{"formula": "gallium aluminum phosphide Ga5AlP6", "sg": "Cm, #8", "case": "+1.5% biaxial strain in the (001) plane", "xc": "PBEsol", "atomic volume [Å³/atom]": 20.5}
{"formula": "ZrTiO4", "sg": "I-4m2", "case": "+3% uniaxial strain along [001], other dimensions held", "xc": "CHGNet 0.3.0 (machine-learned potential)", "strain-induced change in total energy [meV per atom]": 6.253, "uniaxial stress (tension positive) [GPa]": 5.158}
{"formula": "C2 Hf1 Si1", "sg": "P6_3mc, #186", "xc": "HSE06@PBE", "theoretical VBM–CBM gap [eV]": 1.75}
{"formula": "ZnSiO3", "sg": "Cm", "xc": "r2SCAN", "ΔEf [eV per atom]": -2.22, "experiment": "ZnSiO3 (phase not stated): formation enthalpy = -1232 kJ/mol (298 K)"}
{"formula": "HfSe2", "sg": "P21/c", "xc": "PBEsol", "polycrystalline shear modulus in the Voigt-Reuss-Hill approximation [GPa]": 34.62, "VRH-averaged elastic modulus E [GPa]": 86.49}
{"formula": "lanthanum cerium nickel oxide LaCeNiO4", "sg": "I4mm, #107", "xc": "PET-OMat-S (machine-learned potential)", "remark": "doubtful: it relaxed to a cell whose proportions differ from the given one's by over 8%", "atomic volume [Å³/atom]": 13.6}
{"formula": "As1 Cu1 Ni1 O4", "sg": "P2_1/c, #14", "xc": "PBE+U", "largest on-site spin moment [μB]": 1.800}
{"formula": "magnesium zirconium titanium oxide MgZrTiO5", "sg": "Amm2, #38", "case": "+1.5% shear strain between [100] and [010]", "xc": "LDA", "remark": "doubtful", "me* [m₀]": 2.84}
{"formula": "cubic perovskite BaZrO3", "xc": "LDA", "remark": "without LO-TO splitting", "ω_max(Γ) [cm-1]": 524, "experiment": "highest zone-centre phonon = 516 cm⁻¹ (cubic perovskite, single crystal, infrared reflectivity with Kramers-Kronig analysis)"}
{"formula": "zirconium molybdenum sulfide ZrMoS4", "sg": "P-6m2, #187", "xc": "GFN1-xTB (tight binding)", "remark": "doubtful: it relaxed to a cell whose proportions differ from the given one's by over 8%", "hole effective mass (harmonic mean over directions) [m₀]": 1.141, "polycrystalline shear modulus in the Voigt-Reuss-Hill approximation [GPa]": 20.48, "VRH-averaged elastic modulus E [GPa]": 54.34, "C11 [GPa]": 127.7, "C12 [GPa]": 54.90}
{"formula": "ordered Ba0.5Sr0.5RuO3", "sg": "Imm2, #44", "xc": "LDA", "unit-cell parameter a [Å]": 5.508, "b-axis length [Å]": 7.783, "lattice parameter c [Å]": 5.548, "ρ_calc [g/cm^3]": 7.304, "⟨dNN⟩ [Å]": 2.076, "minimum distance from Ru to its nearest neighbors [Å]": 1.954}
{"formula": "HfSnS2Se2", "case": "sheet, -1.5% uniaxial strain in its plane, at right angles to a shortest lattice vector", "xc": "HSE06", "remark": "doubtful", "E_vac − E_VBM [eV]": 6.32}
{"formula": "15R-ZnS", "case": "at 9 GPa", "xc": "PBEsol", "theoretical VBM–CBM gap [eV]": 2.52, "experiment": "ZnS (phase not stated) at ambient pressure: band gap = 3.7 eV (bulk)"}
{"formula": "Mo2Re2ZnAl intermetallic", "sg": "Cm, #8", "case": "+3.6% biaxial strain in the (100) plane", "xc": "PET-OMAD-S (machine-learned potential)", "atomic volume [Å³/atom]": 14.8}
{"formula": "platinum nickel silicide Pt3NiSi4", "sg": "Pm, #6", "xc": "PET-OMat-S (machine-learned potential)", "atomic volume [Å³/atom]": 14.5}
{"formula": "MnCoPd3Ni3", "sg": "P-4m2", "case": "+2% uniaxial strain along [001], other dimensions held", "xc": "PBEsol", "electronic density of states near the Fermi level (within about 0.2 eV) [states/eV per atom]": 1.095, "spin polarization ratio near the Fermi energy [%]": -69.00, "largest on-site spin moment [μB]": 3.721, "strain-induced change in total energy [meV per atom]": 4.062, "uniaxial stress (tension positive) [GPa]": 5.124}
{"formula": "fluorite-type SnO2", "xc": "PBEsol", "electronic density of states near the Fermi level (within about 0.2 eV) [states/eV per atom]": 0.010}
{"formula": "MnCoSi", "sg": "Pnma", "xc": "rSCAN", "theoretical VBM–CBM gap [eV]": 0.00}
{"formula": "La2 O7 Si2", "sg": "Fd-3m, #227", "case": "-0.8% uniaxial strain along [001]", "xc": "PBE", "ρ_calc [g/cm^3]": 5.820, "⟨dNN⟩ [Å]": 1.973, "minimum distance from La to its nearest neighbors [Å]": 2.178, "maximum distance from La to its first-shell neighbors [Å]": 2.178, "mean transverse strain ε_trans [%]": 0.255, "experiment": "unstrained La2 O7 Si2 (type G (pseudo-orthorhombic, P21/n), P21/c): density = 4.71 g/cm³ (powder, X-ray density)"}
{"formula": "β-Y2Si2O7", "xc": "PBEsol", "shortest Y–X distance (X any atom) [Å]": 2.233}
{"formula": "ordered In0.5Ga0.5P0.5As0.5", "sg": "P3m1, #156", "xc": "LDA", "atomic volume [Å³/atom]": 23.7}
{"formula": "ordered Ba0.5Sr0.5PbO3", "sg": "Imm2, #44", "case": "+1.5% shear strain between [100] and [010]", "xc": "PBEsol", "me* [m₀]": 0.47}
{"formula": "niobium vanadium selenide Nb3VSe8", "sg": "P3m1, #156", "case": "+2.25% shear strain between [0001] and [1-100]", "xc": "PBE+D3(BJ)", "magnetic moment [μ_B/atom]": 0.09}
{"formula": "C2 Si1 W1", "sg": "P3m1, #156", "xc": "PBE", "electronic density of states near the Fermi level (within about 0.2 eV) [states/eV per atom]": 0.265, "average Fermi velocity [10⁵ m/s]": 4.670, "polycrystalline shear modulus in the Voigt-Reuss-Hill approximation [GPa]": 115.7, "VRH-averaged elastic modulus E [GPa]": 296.3, "C11 [GPa]": 406.5, "C12 [GPa]": 126.4}
{"formula": "Hf2ZrTiO8", "sg": "P2/m", "case": "+1.5% uniaxial strain along [001], other dimensions held", "xc": "HSE06", "theoretical VBM–CBM gap [eV]": 3.85}
{"formula": "Nb2CN", "sg": "Fd-3m", "xc": "PBEsol", "ΔEf [eV per atom]": -0.96}
{"formula": "Zr3SiO8", "sg": "P2/m", "xc": "MACE-MPA-0 (machine-learned potential)", "ΔEf [eV per atom]": -3.20}
{"formula": "anti-Ruddlesden–Popper Ca4As2O", "sg": "I4/mmm, #139", "xc": "MACE-MPA-0 (machine-learned potential)", "ΔEf [eV per atom]": -1.76}
{"formula": "gold silver oxide AuAgO", "sg": "F-43m, #216", "xc": "PBE", "remark": "without LO-TO splitting", "ω_max(Γ) [cm-1]": 76}
{"formula": "Ag3Cu3Sn2 intermetallic", "sg": "Pm, #6", "case": "+2.4% biaxial strain in the (001) plane, other dimensions held", "xc": "PET-MAD-S 1.6 (machine-learned potential)", "strain-induced change in total energy [meV per atom]": 11.38, "mean in-plane stress (negative in compression) [GPa]": 4.365}
{"formula": "PtMnSb", "sg": "F-43m", "xc": "LDA", "atomic volume [Å³/atom]": 18.7, "experiment": "volume = 19.81 Å³/atom (diffraction)"}
{"formula": "TaOs2Al", "sg": "Fm-3m", "case": "on the lattice of VOs2Al", "xc": "MACE-MPA-0 (machine-learned potential)", "remark": "without LO-TO splitting", "ω_max(Γ) [cm-1]": 371}